Crystal & Symmetry & Functional & Remark & Result & measured \\
\hline
romarchite (stannous oxide) & - & hybrid DFT (HSE06) & - & calculated minimum direct energy gap 2.58 eV & smallest direct gap 2.27 eV \\
Ge11Si6 & I-4, tetragonal & hybrid DFT (HSE06) & - & calculated minimum direct energy gap 1.29 eV; calculated E_g (with SOC) 0.95 eV; mass density 4.33 g/cc; energy relative to competing phases 11 meV atom⁻¹ & - \\
BaCs2Si2SrTe6 & C2, monoclinic & hybrid DFT (HSE06) & - & calculated minimum direct energy gap 2.72 eV; calculated E_g (with SOC) 2.61 eV & - \\
orthorhombic perovskite strontium hafnium oxide & Pnma, orthorhombic & hybrid DFT (HSE06) & - & calculated minimum direct energy gap 5.86 eV; calculated E_g (with SOC) 5.76 eV; mass density 7.64 g/cc; energy relative to competing phases -46 meV atom⁻¹ & density 7.6 g/cm³ (orthorhombic perovskite); SrHfO3 (Pnma): band gap 6.1 eV (film, spectroscopic ellipsometry) \\
AlTe & P63/mmc & HSE06+D3 & - & calculated minimum direct energy gap 2.60 eV; calculated E_g (with SOC) 1.03 eV; mass density 4.36 g/cc; energy relative to competing phases 16 meV atom⁻¹ & - \\
Ba2O7Ta2 & Cmcm, orthorhombic & hybrid DFT (HSE06) & - & calculated minimum direct energy gap 4.50 eV; calculated E_g (with SOC) 4.44 eV; mass density 7.61 g/cc; energy relative to competing phases 5 meV atom⁻¹ & - \\
Mg13Co3O16 & Pm-3m & hybrid DFT (HSE06) & - & calculated minimum direct energy gap 4.35 eV; mass density 4.16 g/cc; energy relative to competing phases 5 meV atom⁻¹ & - \\
Li2VO3(OH) & P21 & hybrid DFT (HSE06) & - & calculated minimum direct energy gap 4.67 eV & - \\
Ga2SeS & Pmn21 & hybrid DFT (HSE06) & - & calculated minimum direct energy gap 2.73 eV & - \\
GeSi6Sn & R3m, rhombohedral & hybrid DFT (HSE06) & - & calculated minimum direct energy gap 0.72 eV; calculated E_g (with SOC) 0.66 eV; mass density 3.39 g/cc; energy relative to competing phases 77 meV atom⁻¹ & - \\
Bi2O8Se2 & P-1, triclinic & HSE06+D3 & - & calculated minimum direct energy gap 4.53 eV; calculated E_g (with SOC) 4.07 eV; mass density 6.63 g/cc; energy relative to competing phases 25 meV atom⁻¹ & - \\
Li5TiP3 & Imm2 & hybrid DFT (HSE06) & - & calculated minimum direct energy gap 2.38 eV; mass density 1.96 g/cc; energy relative to competing phases 10 meV atom⁻¹ & - \\
As4MgSi2Zn & I-4, tetragonal & hybrid DFT (HSE06) & - & calculated minimum direct energy gap 1.81 eV; calculated E_g (with SOC) 1.75 eV; mass density 4.10 g/cc; energy relative to competing phases 12 meV atom⁻¹ & - \\
CHf2N4 & P-3m1, trigonal & hybrid DFT (HSE06) & - & calculated minimum direct energy gap 3.84 eV; mass density 8.19 g/cc; energy relative to competing phases -7 meV atom⁻¹ & - \\
Ge6SiSn & R3m, rhombohedral & hybrid DFT (HSE06) & - & calculated minimum direct energy gap 0.29 eV; calculated E_g (with SOC) 0.18 eV & - \\
CdCu2S3SiTe & Cm, monoclinic & hybrid DFT (HSE06) & - & calculated minimum direct energy gap 1.84 eV; calculated E_g (with SOC) 1.72 eV; mass density 4.76 g/cc; energy relative to competing phases 47 meV atom⁻¹ & - \\
Br2GeSi4 & P-3m1, trigonal & hybrid DFT (HSE06) & - & calculated minimum direct energy gap 1.17 eV; calculated E_g (with SOC) 1.05 eV & - \\
AsInS4 & I-4, tetragonal & hybrid DFT (HSE06) & - & calculated minimum direct energy gap 3.31 eV; calculated E_g (with SOC) 2.93 eV & - \\
InIrLiTa & F-43m, cubic & hybrid DFT (HSE06) & - & calculated minimum direct energy gap 1.97 eV; calculated E_g (with SOC) 1.51 eV & - \\
Sr3SiO5 & P4/ncc & hybrid DFT (HSE06) & - & calculated minimum direct energy gap 5.58 eV & - \\
Ga4Te3Se & P63/mmc & hybrid DFT (HSE06) & - & calculated minimum direct energy gap 1.09 eV; calculated E_g (with SOC) 0.95 eV & - \\
I12NiSc7 & R-3, rhombohedral & hybrid DFT (HSE06) & - & calculated minimum direct energy gap 0.95 eV & - \\
neodymium pyrosilicate & P-1, triclinic & hybrid DFT (HSE06) & 4f levels left out & calculated minimum direct energy gap 6.59 eV & - \\
Ca2NbO6Rh & P21/c, monoclinic & hybrid DFT (HSE06) & - & calculated minimum direct energy gap 2.74 eV; calculated E_g (with SOC) 2.68 eV; mass density 5.32 g/cc; energy relative to competing phases -3 meV atom⁻¹ & - \\
cubic trirubidium antimonide & - & hybrid DFT (HSE06) & - & calculated minimum direct energy gap 1.39 eV; calculated E_g (with SOC) 1.07 eV & band gap 1.0 eV (β), band gap 1.0 eV (cubic, Li3Bi type, p-type) \\
Ge3Te2O12 & R-3 & hybrid DFT (HSE06) & - & calculated minimum direct energy gap 4.14 eV; calculated E_g (with SOC) 4.09 eV; mass density 4.59 g/cc; energy relative to competing phases 18 meV atom⁻¹ & - \\
AsBe3N & Pm-3m, cubic & hybrid DFT (HSE06) & - & calculated minimum direct energy gap 1.89 eV; calculated E_g (with SOC) 1.39 eV & - \\
CuKNa4P2 & R-3m, rhombohedral & hybrid DFT (HSE06) & - & calculated minimum direct energy gap 1.62 eV & - \\
monoclinic GeAs & C2/m & HSEsol & - & calculated minimum direct energy gap 0.96 eV; calculated E_g (with SOC) 0.95 eV; mass density 5.28 g/cc; energy relative to competing phases -12 meV atom⁻¹ & band gap 0.8 eV (monoclinic layered, single crystal, 77 K, scanning tunnelling spectroscopy), density 5.37 g/cm³ (SiAs type, directly measured density) \\
Ba6CdCu5Ge4Li5S24Si2 & P1, triclinic & hybrid DFT (HSE06) & - & calculated minimum direct energy gap 2.79 eV & - \\
AlCa4Ga7O16 & Pm, monoclinic & hybrid DFT (HSE06) & - & calculated minimum direct energy gap 5.34 eV; calculated E_g (with SOC) 5.25 eV & - \\
Mg2AlNbO6 & R3 & DFT (r2SCAN) & - & calculated minimum direct energy gap 4.31 eV; calculated E_g (with SOC) 4.29 eV & - \\